BaSm$_2$NiO$_5$ (space group #71) / r2SCAN / V/N 14.3 Å3/atom [expt.: volume 14.36 Å³/atom (diffraction)]
LiIO$_2$F$_2$ (space group #63) / r2SCAN+rVV10 / highest Γ-point phonon frequency without LO–TO splitting 863 cm^-1 / position of the strongest Raman peak between 120 and 400 cm⁻¹ 130 cm^-1 / Raman scattering efficiency of the strongest peak in the 120–400 cm⁻¹ range 99.0 10⁻⁹ per cm and steradian / total Raman dS/dΩ (non-LO modes, 120–400 cm⁻¹) 188.1 10⁻⁹ per cm and steradian / integrated intensity of the strongest Raman peak between 120 and 400 cm⁻¹ relative to the whole spectrum 7 %
CdAl2Te4 (space group P-3m1) / rev-vdW-DF2 / net magnetic moment μ 0.00 μB/atom
Al$_2$Te$_5$ (space group #12) / r2SCAN+rVV10 / static ε$_r$ 24.1
Pd2OCl2 (space group I41/amd), (101) surface / r2SCAN / surface energy 0.59 J m⁻²
K2CuGaP2 (space group Pnma) / HSE06 / theoretical smallest valence-to-conduction band separation at the same k-point 0.74 eV
Li$_5$Cu$_3$Co$_2$O$_{10}$ (space group #12) / r2SCAN+U / theoretical smallest valence-to-conduction band separation at the same k-point 1.10 eV
CdInGaSe$_4$ (space group #82) / r2SCAN+rVV10 with independent particles and r2SCAN+rVV10's gap / independent-particle electronic dielectric constant 7.30 / difference in optical absorption threshold between polarizations 0.25 eV